Formula, Symmetry, measured, Method, Volume per atom [Å3/atom]
CuPN2, Pna21, -, r²SCAN, 9.6
WFeSr2O6, "P21, No. 4", WFeSr2O6 (P21/c): volume 12.57 Å³/atom (diffraction), r2SCAN+U, 13.0